DFT-PBEsol gives Fe9PtPd2 [Cmmm] a maximum distance from Pt to its first-shell neighbors of 2.603 Å.
WC gives ScBi2FeO6 [R3] a largest atomic spin magnetic moment of 3.900 μB.
DFT-PBEsol gives Ba2ZrSnO6 [P4/mmm] (+3% uniaxial strain parallel to [001]) a ⟨ε⊥⟩ of -0.630 %.
DFT-PBE predicts that TaNbAl4 [P2] has a length of lattice vector a of 5.090 Å, a b of 7.051 Å, a c-axis length of 8.470 Å, a volumetric mass density of 6.260 g/cm3, a mean nearest-neighbor separation of 2.695 Å and a lattice parameter β (conventional cell) of 91.90 °.
DFT (r2SCAN) gives Tl6SiGeF14 [Cmmm] a CBM effective mass of 0.49 m₀.
DFT (LDA) predicts that BiOF (bismuth oxyfluoride) [Fddd] has an enthalpy of formation of -1.85 eV per atom.
DFT-PBEsol gives HAlO2 [Pa-3] (+0.8% uniaxial strain along [001]) a hole effective mass (harmonic mean over directions) of 1.075 m₀, a total energy per atom referenced to zero strain of 0.480 meV atom⁻¹ and a stress along the uniaxial loading direction (positive for tension) of 3.140 GPa.
DFT (r2SCAN) predicts that HfW [R-3m] has a volume of 18.6 Å³ per atom.
DFT-PBE gives rock-salt yttrium nitride [Fm-3m] a computed smallest valence-to-conduction band gap at the same k-point of 0.614 eV. In the lab, it shows a smallest direct gap of 1.45 eV (powder, optical absorption edge).
PET-MAD-S 1.6 (machine-learned potential) gives MgCu2TiO4 [C2/m] a volume of 11.3 Å³ per atom.
DFT-PBEsol predicts that Tl3GeF7 [P4/mbm] ((001) plane strained biaxially by +1.6%, remaining dimensions unchanged) has a total energy per atom referenced to zero strain of 1.029 meV atom⁻¹ and a mean in-plane normal stress in the tension-positive convention of 0.986 GPa.
PBE+D2 gives WC-type molybdenum mononitride [P-6m2] (remark: doubtful: it includes the strain energy of another functional's geometry) an enthalpy of formation of -0.44 eV per atom. Experimentally, MoN (phase not stated) has a formation enthalpy of -17 kcal/mol.